compound & symmetry & case & functional & remark & result & measured \\
\hline
B2Ir5Sc2Si & P4/mbm & - & r²SCAN & - & modulus of rigidity 136 GPa; Young's modulus E 349 GPa & - \\
BaLa2Se4 & I-42d & - & r²SCAN+rVV10 & - & cell volume per atom 28.4 Å3/atom & - \\
Hf3N4Na & P6_3/mmc & (0001) facet & r²SCAN & - & surface energy per unit area 0.94 J m⁻² & - \\
perovskite BiO3Sr & - & - & r²SCAN & - & modulus of rigidity 56 GPa; Young's modulus E 145 GPa & - \\
HfRu2Sc & Fm-3m & (110) facet & RPBE & - & E_ads(H) from RPBE -0.89 eV & - \\
CrSe3Si & R-3 & - & r²SCAN+rVV10 & - & interlayer slip barrier per unit area 1.15 meV Å⁻²; sliding barrier ΔE_slide (larger value if there are two inequivalent gaps) 1.15 meV Å⁻² & - \\
Ca2GaPN4 & Pmn21 & - & r²SCAN & - & hydrogenic donor ionization energy ED 45.1 meV; effective donor Bohr radius aD 13.8 Å; effective static dielectric constant seen by a point charge 11.5 & - \\
Be26BiSe27 & F-43m & - & HSEsol & - & magnetization M 0.00 μ_B/atom & - \\
Br24Cs16Hg7I8Mg & Cm & - & HSEsol & - & calculated electronic band gap Eg with SOC included 3.41 eV; D_calc 4.51 g/cm³; energy relative to competing phases 11 meV per atom & - \\
Ca4O6Pt & R-3c & - & r²SCAN & - & cell volume per atom 12.8 Å3/atom & volume 12.87 Å³/atom (296 K, diffraction) \\
AlO6Sm3 & R-3 & - & r²SCAN & - & compression modulus 156 GPa & - \\
β-pyrochlore CsO6W2 & - & - & GGA-PBEsol & - & cell volume per atom 15.3 Å3/atom & - \\
Co4Ga3Ti & I4/mmm & - & r²SCAN & - & D_calc 8.53 g/cm³; energy relative to competing phases 5 meV per atom; cohesive energy 4.36 eV per atom; DOS at the Fermi level 0.28 per eV per atom & - \\
Sr2CuGa3 & Fmmm & - & r²SCAN & - & formation energy per atom -0.43 eV per atom & - \\
Cr3Pd13 & I4/mmm & - & r²SCAN & - & magnetization M 0.00 μ_B/atom & - \\
CoGeTh & Pnma & - & r²SCAN & - & D_calc 10.50 g/cm³; energy relative to competing phases 51 meV per atom; cohesive energy 5.40 eV per atom; DOS at the Fermi level 0.16 per eV per atom & - \\
double perovskite Ca3O6Te & - & start: r²SCAN & G0W0@r²SCAN & - & smallest direct energy gap from single-shot GW with r²SCAN orbitals and eigenvalues 6.64 eV; ΔEg (direct minus fundamental, G0W0 from r²SCAN) 0.30 eV & - \\
AgCu4Sc5 & P4/mmm & (111) facet & r²SCAN+rVV10 & - & surface energy per unit area 1.63 J m⁻² & - \\
Nb3S2 & I4/mmm & - & LDA & - & cell volume per atom 15.9 Å3/atom & - \\
Al8In3NdSb12 & P1 & no spin & HSEsol & 4f levels left out & calculated bandgap 1.02 eV & - \\
Al2InSb3 & Cc & - & HSE & - & calculated bandgap 1.62 eV & - \\
MgO6Pt3 & Cmmm & (021) facet & the study of adsorption in HSE06+D4 (starting from r²SCAN's structures) & - & H2O adsorption energy (HSE06+D4) -1.33 eV & - \\
monoclinic Gd2O3 & - & ion: O, by: vacancy, directions: 1 & a search for hops corrected in HSE06 (with a learned potential, which alone relaxed some or all structures) & - & Em(V_O) along the lowest-barrier path (HSE06) 0.38 eV & - \\
Ba2NaO & Cmme & - & r²SCAN & - & cell volume per atom 45.4 Å3/atom & - \\